First-principles data

At the r2SCAN level, W$_2$V$_2$GeC$_3$ (P$\bar{6}$m2, No. 187) (remark: the magnetic order is undecided) shows a largest atomic moment of 0.46 μB, a magnetisation of 0.00 T, a size of the spin polarisation at Fermi level of 0.0 % and a lead of parallel spins over the best other order of -2 meV per magnetic atom. At the r2SCAN+rVV10 level, Gd3AgO5 (R3m) shows a largest atomic moment of 6.85 μB, a magnetisation of 0.00 T and a lead of parallel spins over the best other order of -4 meV per magnetic atom. At the r2SCAN+rVV10 level, RbIrCl6 (R-3) shows a largest atomic moment of 0.78 μB, a magnetisation of 0.00 T and a lead of parallel spins over the best other order of -8.8 meV per magnetic atom. According to r2SCAN, PtMgGd (P$\bar{6}$2m, No. 189) has a largest atomic moment of 7.17 μB, a magnetisation of 1.36 T, a size of the spin polarisation at Fermi level of 27 % and a lead of parallel spins over the best other order of 13 meV per magnetic atom. Experiment gives PtMgGd (P-62m) a saturation moment per atom of 2.407 μB (saturation magnetization). At the r2SCAN+U level, V$_3$NF$_3$ (P$\bar{4}$m2, No. 115) shows a largest atomic moment of 2.20 μB, a magnetisation of 0.00 T and a lead of parallel spins over the best other order of -239.4 meV per magnetic atom. At the r2SCAN level, UZr₂TaC₄ (No. 160) shows a largest atomic moment of 1.18 μB, a magnetisation of 0.17 T, a size of the spin polarisation at Fermi level of 52 % and a lead of parallel spins over the best other order of 6 meV per magnetic atom. According to r2SCAN, Fe$_4$HfSc (R$\bar{3}$m, No. 166) has a largest atomic moment of 2.49 μB, a magnetisation of 0.95 T, a size of the spin polarisation at Fermi level of 2 % and a lead of parallel spins over the best other order of 102 meV per magnetic atom. At the r2SCAN+U level, AgCo(SO4)2 (P-1) shows a largest atomic moment of 2.64 μB and a magnetisation of 0.00 T. At the r2SCAN+rVV10 level, RuAlCl$_7$ (P$\bar{1}$, No. 2) shows a largest atomic moment of 1.13 μB, a magnetisation of 0.00 T and a lead of parallel spins over the best other order of -4 meV per magnetic atom. According to PBE, Fe$_4$YGe$_2$ (Pnnm, No. 58) has a largest atomic moment of 2.01 μB, a magnetisation of 0.00 T, a size of the spin polarisation at Fermi level of 0.0 % and a lead of parallel spins over the best other order of -59 meV per magnetic atom. In the lab, it shows an ordered moment of 0.63 μB (polycrystal, for Fe, 1.5 K, neutron powder diffraction). According to r2SCAN+rVV10, manganese tungstate (P2/c, monoclinic) has a largest atomic moment of 4.06 μB and a magnetisation of 0.00 T. Experimentally, it has an ordered moment of 4.42 μB (for Mn). According to r2SCAN+U, OsNi$_2$Ba$_3$O$_9$ (R3m, No. 160) has a largest atomic moment of 1.68 μB, a magnetisation of 0.23 T, a size of the spin polarisation at Fermi level of 100 % and a lead of parallel spins over the best other order of 5 meV per magnetic atom. At the r2SCAN+rVV10 level, MnZn$_4$N$_4$F (I$\bar{4}$, No. 82) shows a largest atomic moment of 1.64 μB, a magnetisation of 0.20 T and a lead of parallel spins over the best other order of 1.5 meV per magnetic atom. At the r2SCAN level, TaMn (R-3m) shows a largest atomic moment of 2.92 μB, a magnetisation of 0.11 T and a size of the spin polarisation at Fermi level of 16 %. According to r2SCAN, FeScH$_4$ (P4/mmm, No. 123) has a largest atomic moment of 2.38 μB, a magnetisation of 0.00 T, a size of the spin polarisation at Fermi level of 0.0 % and a lead of parallel spins over the best other order of -291 meV per magnetic atom. At the r2SCAN level, LuFe2Ge2 (I4/mmm) shows a largest atomic moment of 2.74 μB, a magnetisation of 0.76 T, a size of the spin polarisation at Fermi level of 4 % and a lead of parallel spins over the best other order of 38 meV per magnetic atom.